First-principles data

With HSE, we obtain for NbPtSi in P63mc (in the HfPtSi lattice) a calculated band gap Eg of 0.00 eV. With HSE, we obtain for Er3Sb2Te in P-3m1 a calculated band gap Eg of 0.00 eV. Calculations on delafossite AgAlO2 in R-3m (+1.6% biaxial strain in the (0001) plane) with r²SCAN yield a volume of 11.3 A^3/atom. Measurements on unstrained AgAlO2 (P63/mmc) find a volume of 11.09 Å³/atom (diffraction). With GGA-PBEsol, we obtain for Y6CN2O3 in C2/m a volume of 14.2 A^3/atom. Calculations on FeSi4 in Fmmm with DFT-LDA yield a density of states within about 0.4 eV of the Fermi energy of 0.362 states/eV per atom. With BEEF-vdW, we obtain for ordered AlSb0.6As0.4 in Cm ((001) in-plane biaxial strain of +2.25%) a volume of 28.4 A^3/atom. With OFR2, we obtain for ZrAg2Ga in I4/mmm a ΔHf of -0.13 eV per atom. With mBJ, we obtain for trimagnesium dinitride in R-3c a calculated band gap Eg of 2.51 eV. Experiment gives Mg3N2 (Ia-3) a band gap of 2.8 eV. Calculations on InAlSe3 in C2/m (under 6 GPa) with vdW-DF-cx yield a volume of 23.3 A^3/atom. With AK13, we obtain for Sr2Mg3O5 in Immm (uniaxial [001] strain of -0.8%) a one-third of the trace of the high-frequency dielectric tensor of 3.197 and a directionally averaged long-wavelength refractive index of 1.788. Calculations on silver tantalate in C2/m (under biaxial strain of +1.6% in the (010) plane, other dimensions fixed) with r²SCAN yield a mean nearest-neighbour (NN) spacing of 1.972 Å, a minimum distance from O to its nearest neighbors of 1.812 Å and a maximum first-shell bond length around oxygen of 2.256 Å. With r²SCAN, we obtain for Ba5SrSSe3Te2 in Cm a volume of 37.5 A^3/atom. With PET-MAD-S 1.6 (machine-learned potential), we obtain for Cu2In4SbAsTe4 in C222 a B0 of 48 GPa. Calculations on wurtzite zinc telluride in P63mc (under biaxial strain of +1.5% in the (10-10) plane, other dimensions fixed) with HSEsol yield a calculated direct gap Eg,dir of 1.919 eV. In the lab, ZnTe (P63mc) shows a band gap of 2.3 eV (nanostructure, micro-photoluminescence of single nanowires at room temperature). With SCAN+rVV10, we obtain for Rh2AgIn in P4/mmm a volume of 15.7 A^3/atom. Calculations on CaNi2Ga in P63/mmc with HSE yield a calculated band gap Eg of 0.00 eV. With GGA-PBEsol, we obtain for RbAgC2 in P4/mmm a volume of 26.1 A^3/atom. With TPSS, we obtain for HfIr2Pt in Cmmm a density of states within about 0.4 eV of the Fermi energy of 0.501 states/eV per atom. Calculations on Ba2InO3Br in P4/nmm with AM05 yield a calculated direct gap Eg,dir of 2.333 eV. With CAM-B3LYP, we obtain for RbCsSe in P4/nmm a calculated direct gap Eg,dir of 5.056 eV. Calculations on HfMoGe4 in C2/m with r2SCAN+SOC yield a volume of 16.4 A^3/atom. With GGA-PBEsol, we obtain for TiTaRu4Al2 in P4/mmm a frequency of the lowest Γ-point optical mode (negative values denote imaginary frequencies) of 135.3 cm^-1, a basal-plane ρe-ph at room temperature of 19.23 micro-ohm cm, a ρc (phonon-limited, 300 K) of 19.54 micro-ohm cm, a dimensionless electron–phonon coupling λel-ph of 0.269 and an electronic mean free path ℓ at room temperature of 7.581 nm. Calculations on RbLiPtF6 in P312 with GGA-PBEsol yield a calculated band gap Eg of 2.78 eV. With GGA-PBEsol, we obtain for Ti2MoZn in Fm-3m a VRH Poisson's ratio of 0.372, a longitudinal sound velocity vl (polycrystalline) of 5.555 km/s, a transverse wave speed cT in a polycrystalline solid of 2.506 km/s and a Debye temperature derived from elastic moduli of 340.3 K.